DFT results

| Compound | Space group | System | Method | Remark | Result | observed |
|---|---|---|---|---|---|---|
| CsYIn2Br6 | R3 | - | HSE06 | - | elastic stiffness coefficient c33 11.65 GPa; elastic stiffness coefficient c44 3.90 GPa; highest zone-center phonon frequency of the computed cell 176.2 cm^-1; Poisson's ratio (Voigt–Reuss–Hill average) 0.412; polycrystalline longitudinal elastic wave velocity vl 1.909 km/s; S-wave velocity of the polycrystalline material 0.738 km/s | - |
| Cd2Zn2S3Se | Cmm2 | +3.6% uniaxial strain along [010] | HSE06 | - | calculated Eg (direct) 2.188 eV | - |
| CuGaNi₂ | P4/mmm | on the lattice of Pt2CuGa | PET-OMat-S (machine-learned potential) | - | lowest q = 0 optical phonon frequency ν_opt (minus sign if imaginary) 85.01 cm^-1 | - |
| ScZrBi | I4/mmm | - | PBEsol | - | B0 82 GPa | - |
| Al₃Co₂Ir | P4/mmm | - | PBEsol | - | atomic volume 12.0 Å³/atom | - |
| triiron silicide | Fm3̄m | -2.4% uniaxial strain along [001] | LDA (VWN) | - | calculated VBM–CBM gap 0.00 eV | unstrained Fe3Si (Fm-3m): band gap = 0 eV (metallic, no gap) |
| PtWZr₆ | I4/mmm | - | r²SCAN+D3(BJ)+SOC | - | N(E) within ~0.2 eV of EF 0.999 states/eV per atom | - |
| AuBr₂Rb₃ | Immm | on the lattice of Rb3AuI2 | HSE06 | - | calculated VBM–CBM gap 3.62 eV | - |
| SrYPt2Ga2 | P-3m1 | - | PBEsol | - | lowest q = 0 optical phonon frequency ν_opt (minus sign if imaginary) 68.83 cm^-1 | - |
| RbInS2 | I-4m2 | - | PET-OMAD-S (machine-learned potential) | - | VRH shear modulus G 16.96 GPa; VRH Young's modulus 43.55 GPa; elastic stiffness coefficient c11 76.91 GPa; elastic stiffness coefficient c12 7.49 GPa; elastic stiffness coefficient c13 19.11 GPa; elastic stiffness coefficient c33 57.33 GPa | - |
| 2H-tungsten disulfide | P6₃/mmc | - | GFN1-xTB (tight binding) | doubtful: it relaxed to a cell whose proportions differ from the given one's by over 8% | atomic volume 17.1 Å³/atom | volume = 17.68 Å³/atom (diffraction) |
| CaYAu2Zn2 | C2/m | - | HSE06 | - | atomic volume 22.0 Å³/atom | - |
| Ga₃Ge₂Ti₃Zn | P6̄2m | - | MACE-MPA-0 (machine-learned potential) | - | lowest q = 0 optical phonon frequency ν_opt (minus sign if imaginary) 77.98 cm^-1 | - |
| Al6PAs2Sb3 | P3m1 | -1.5% biaxial strain in the (0001) plane | PBEsol | - | lowest q = 0 optical phonon frequency ν_opt (minus sign if imaginary) 33.42 cm^-1; κl,avg (300 K) 16.63 W m⁻¹ K⁻¹; lattice thermal conductivity perpendicular to the c axis at 300 K 19.65 W m⁻¹ K⁻¹; isotropic average of the lattice thermal conductivity tensor at 300 K in the absence of isotopic disorder 16.77 W m⁻¹ K⁻¹ | - |
| AlB2-type titanium diboride | - | -1.5% uniaxial strain along [11-20] | r2SCAN | - | lowest q = 0 optical phonon frequency ν_opt (minus sign if imaginary) 516.7 cm^-1 | - |
| Cu2Ga4As2SeS3 | C2 | - | PET-MAD-S 1.6 (machine-learned potential) | - | S-wave velocity of the polycrystalline material 2.666 km/s; Debye temperature from elastic constants 322.8 K | - |
| Ga₄HgP₄Se | R3m | +1.5% biaxial strain in the (0001) plane, other dimensions held | HSE06 | - | calculated VBM–CBM gap 1.52 eV | - |
| NbPd4 | I4/m | - | PBEsol | without LO-TO splitting | maximum zone-center phonon frequency (no LO-TO splitting) 202 cm^-1 | - |
| Na2BaSnCl6 | R3 | - | B3LYP+SOC | - | calculated VBM–CBM gap 5.13 eV | - |
| YTi2AlC | P4/mmm | - | r2SCAN | - | mass per unit volume 4.306 g/cc; avg. NN distance rNN 2.358 Å; a 4.271 Å; unit-cell parameter c 4.728 Å; Y–neighbour distance averaged over the 2 closest atoms 2.364 Å; Ti–neighbour distance averaged over the 2 closest atoms 2.135 Å | - |
| chalcostibite CuSbS2 | Pnma | -0.5% biaxial strain in the (001) plane | HSE06 | - | calculated VBM–CBM gap 1.64 eV | CuSbS2 (Pnma): optical gap = 1.5 eV (surface oxidised to antimony oxide, optical measurements) |
| NiF3 | R-3c | on the lattice of PdF3 | BLYP | - | magnetization M 0.28 μB/atom | - |
| Hf₂S₂Se₄Zr | C2/m | -3% biaxial strain in the (001) plane, other dimensions held | rVV10 | - | strain energy per atom 14.37 meV/atom; average in-plane stress (tensile positive) -3.344 GPa | - |
| MgCu4In | F-43m | - | revTPSS | doubtful: it includes the strain energy of another functional's geometry | ΔHf -0.11 eV per atom | - |
| HgKLiTe₂ | I4̄m2 | - | PBEsol | - | B0 22 GPa | - |
| CaF2 | Fm-3m | - | AFQMC | - | atomic volume 13.5 Å³/atom | volume = 13.50 Å³/atom (100 K, diffraction) |
| Ba₂PbS₃ | P3̄m1 | - | r2SCAN | - | atomic volume 30.9 Å³/atom | - |
| AsRhTi | F4̄3m | - | PBEsol | - | ΔHf -0.91 eV per atom | - |
| CIrV₂ | R3m | - | PET-OMat-S (machine-learned potential) | - | B0 260 GPa | - |
| SSe₃Sn₄ | R3̄m | -2.4% uniaxial strain along [1-100] | PET-OMAD-S (machine-learned potential) | - | strain energy per atom 1.527 meV/atom; axial stress under uniaxial loading (tensile positive) -0.814 GPa | - |
| Al₅P₄Sb | R3m | +1% biaxial strain in the (0001) plane | r2SCAN | - | atomic volume 22.4 Å³/atom | - |
| copper aluminum disulfide | P6₃/mmc | - | r²SCAN+D3(BJ)-ATM | without LO-TO splitting | maximum zone-center phonon frequency (no LO-TO splitting) 510 cm^-1 | CuAlS2 (I-42d): highest zone-centre phonon = 446 cm⁻¹ (single crystal, 300 K, Raman scattering) |